r2SCAN+U gives KMnVO4 in P21/c a volume of 16.3 Å³/atom. Measurements on it find a volume of 14.10 Å³/atom (293 K, diffraction).
HSE06 hybrid DFT gives NaP in P212121 a magnetic moment of 0.00 μB/atom.
r2SCAN+U+rVV10 gives NaCrPO4 in P21/m a density of 3.56 g/cm³ and an energy above competing phases of 56 meV/atom.
r2SCAN meta-GGA predicts that CsCu2ClF5 in Cc has a formation energy of -1.92 eV/atom.
HSE06 hybrid DFT gives BaLa2I8 in C2/m a computed least direct gap of 3.35 eV.
r2SCAN+rVV10 predicts that CsPdAuCl6 in F-43m has a density of 4.49 g/cm³, an energy above competing phases of 122 meV/atom, a cohesive energy of 2.80 eV/atom and a states at Fermi level of 0.24 per eV per atom.
r2SCAN meta-GGA predicts that Hf3Co2RhSn3 in P-62m has a largest atomic moment of 1.27 μB, a magnetisation of 0.00 T, a size of the spin polarisation at Fermi level of 0.0 % and a lead of parallel spins over the best other order of -70 meV per magnetic atom.
DFT (PBE) predicts that HfTe3 in P21/m has a formation energy of -0.61 eV/atom.
r2SCANh predicts that Rb2TaNbO6 in R3m has a computed band gap of 3.77 eV.
HSE06 hybrid DFT gives CsAgCl2 in Cmcm a volume of 31.1 Å³/atom. As measured, CsAgCl2 (Cmcm) has a volume of 29.84 Å³/atom (diffraction).
PBEsol+DMFT at 600 K gives double perovskite Ba2MnWO6 (double counting: following, kelvin: 600) a magnetic ions' share of the states at the poorer edge of the gap by DMFT, taken as 0 if there is no gap or a wide band sets it of 2 %.
r2SCAN+U predicts that Ni5Te2O12 in R3 has a formation energy of -1.12 eV/atom.
r2SCAN+U predicts that NiMn2F6 in P2/m has a volume of 12.3 Å³/atom.
r2SCAN+D4 gives Ac3Te2I5 in P21/m a magnetic moment of 0.00 μB/atom.
r2SCAN meta-GGA gives SrRhH8 in I4mm a formation energy of -0.13 eV/atom.
r2SCAN meta-GGA predicts that NbIrAl in P-62c has a magnetic moment of 0.00 μB/atom.